Formula	Symmetry	System	experiment	Method	Mean atomic volume [Å^3/atom]
NiAs-type NiTe	P6_3/mmc	-	volume 18.45 Å³/atom (diffraction)	MACE-MPA-0 (machine-learned potential)	18.7
TaNbMo3	R3m	+1.2% uniaxial strain along [1-100]	-	PET-OMat-S (machine-learned potential)	16.7
TiTaCo6	P4/mmm	ε_[100] = -1.5%, uniaxial	-	EAM (force field)	12.5
mu-Ta7Co6	-	-	-	MACE-MPA-0 (machine-learned potential)	14.4
Mo2SbS2	P2_1/m	-3% biaxial strain parallel to (001)	unstrained Mo2SbS2 (P21/m): volume 18.68 Å³/atom (diffraction)	GGA-PBE	18.7
hexagonal LuSi2	-	+1% biaxial strain parallel to (0001)	unstrained LuSi2 (P6/mmm): volume 16.31 Å³/atom (diffraction)	PBE+D3	17.9
ordered LiTa0.5Nb0.5O3	R-3	ε_[0001] = +1.5%, uniaxial	-	GGA-PBE	10.9
D023 ZrAl3	I4/mmm	-	volume 17.28 Å³/atom (diffraction)	optB88-vdW	17.5
galena (PbS)	Fm-3m	at 1.5 GPa	PbS (Fm-3m) at ambient pressure: volume 26.06 Å³/atom (250 K, diffraction)	rSCAN	25.7
CuFeHf2O6	R3	-	-	PET-OMat-S (machine-learned potential)	11.9
LaY2AlO6	Pmn2_1	-	-	MACE-MPA-0 (machine-learned potential)	14.4
CdSbAlS4	I-4	at a pressure of 3 GPa	-	PET-OMat-S (machine-learned potential)	24.1
ordered CdSn0.5Si0.5O3	R3	-3.6% biaxial strain parallel to (10-10)	-	GGA-PBEsol	11.2
WZ InP	-	-	InP (F-43m): volume 25.03 Å³/atom (diffraction)	Vashishta (force field)	25.8
Co2NiAg	F-43m	at a pressure of 10 GPa	-	SevenNet-0 (machine-learned potential)	11.9
Si3CGe2	P3m1	-	-	SevenNet-0 (machine-learned potential)	17.2
SiGe7	P3m1	-	-	vdW-DF2	26.0
ZnReS4	P2/m	at a pressure of 9 GPa	-	GGA-PBEsol	15.5
Zr2W	Cmmm	-	-	DFT-LDA	18.9
ordered PbZr0.5Ti0.5O3	I4mm	+1% biaxial strain parallel to (100)	-	GGA-PBEsol	13.5
WCoGe	P3_112	-	-	MACE-MPA-0 (machine-learned potential)	13.4
Cu3AsS3	R3c	-	-	vdW-DF-cx	17.3
Nb2TiO6	P-3m1	-	-	SevenNet-0 (machine-learned potential)	10.2
SrCaRu2O6	I-42m	-0.8% biaxial strain in the (001) plane	-	MACE-MPA-0 (machine-learned potential)	12.1